## pyrite-type NiS2 (Pa-3, no. 205)
HSE06 results
isotropic shear modulus: 66.8 GPa
polycrystalline Young's modulus E: 160 GPa
Poisson coefficient ν in the isotropic approximation: 0.197
elastic modulus C11: 178 GPa
elastic modulus C12: 42.9 GPa
elastic modulus C13: 42.9 GPa

## calcite CaCO3 (R-3c, no. 167)
GGA-PBEsol results
isotropic shear modulus: 32.4 GPa
polycrystalline Young's modulus E: 85.8 GPa
Poisson coefficient ν in the isotropic approximation: 0.323
elastic modulus C11: 156 GPa
elastic modulus C12: 64.2 GPa
elastic modulus C13: 59.0 GPa
experiment: shear modulus 32 GPa (295 K, Voigt-Reuss-Hill average of measured elastic constants), Young's modulus 84 GPa (calcite, polycrystal, quasi-isotropic average), Poisson's ratio 0.317 (calcite), C11 144 GPa (single crystal, at 273 or 293 K), C12 55.78 GPa (calcite, single crystal, 300 K), C13 51.1 GPa (calcite)